{"compound": "NaGeO6I", "space_group": "P312, No. 149", "system": "(0001)-plane biaxial strain: -2%", "method": "sX-LDA", "calculated smallest direct gap [eV]": 5.950, "energy relative to the unstrained cell [meV/atom]": 13.00, "mean in-plane stress, positive in tension [GPa]": -8.571}
{"compound": "K2MgZnSTe2", "space_group": "Cm", "system": "on the lattice of K2ZnCdSTe2", "method": "HSE06", "calculated smallest direct gap [eV]": 2.917}
{"compound": "Ga7P4As3", "space_group": "R3m, No. 160", "system": "lattice fixed to that of Al7P4As3", "method": "HSE06", "calculated smallest direct gap [eV]": 1.916}
{"compound": "Al4PAs3", "space_group": "Pmm2", "system": "-4.5% uniaxial strain along [001], other dimensions held", "method": "GW (G0W0@r2SCAN)", "calculated smallest direct gap [eV]": 1.905}
{"compound": "Al2AgS3I", "space_group": "Cm, No. 8", "method": "r2SCAN", "calculated smallest direct gap [eV]": 2.460}
{"compound": "VKOBr3Cl", "space_group": "P1, No. 1", "system": "(001)-plane biaxial strain: +1.5%", "method": "r2SCAN", "calculated smallest direct gap [eV]": 1.059}
{"compound": "AlGa3P3As", "space_group": "Amm2, No. 38", "method": "HSE06", "calculated smallest direct gap [eV]": 2.149}
{"compound": "BiSeBr", "space_group": "P21/m", "system": "+3.38% shear strain between [010] and [100]", "method": "LDA", "calculated smallest direct gap [eV]": 1.223, "expt.": "BiSeBr (Pnma): smallest direct gap = 1.54 eV (film, room-temperature photoluminescence peak)"}
{"compound": "β-cristobalite silicon(IV) oxide", "space_group": "I-42d, No. 122", "system": "+1% uniaxial strain parallel to [110]", "method": "sX-LDA", "calculated smallest direct gap [eV]": 7.347, "expt.": "unstrained SiO2 (P42/mnm): optical gap = 8.75 eV (single crystal, 290 K, optical absorption threshold)"}
{"compound": "In2Ag2TeSe3", "space_group": "C2, No. 5", "method": "B1WC", "calculated smallest direct gap [eV]": 0.820}
{"compound": "Ag3SO4F", "space_group": "P-43m, No. 215", "system": "lattice fixed to that of Ag3SeO4F", "method": "HISS", "calculated smallest direct gap [eV]": 4.738}
{"compound": "LiCsS", "space_group": "P63/mmc, No. 194", "method": "r2SCAN", "calculated smallest direct gap [eV]": 2.739}
{"compound": "HfRb2Br4I2", "space_group": "C2/m, No. 12", "system": "uniaxially strained by +2.4% along [010], zero transverse strain", "method": "HSE06", "calculated smallest direct gap [eV]": 3.848}
{"compound": "Lu2La4O9", "space_group": "P3m1, No. 156", "method": "r2SCANh", "calculated smallest direct gap [eV]": 5.237}
{"compound": "AlK3P2", "space_group": "Ibam, No. 72", "method": "HSE06", "calculated smallest direct gap [eV]": 1.601}
{"compound": "N2S3O", "space_group": "Cc, No. 9", "method": "TASK", "calculated smallest direct gap [eV]": 2.654}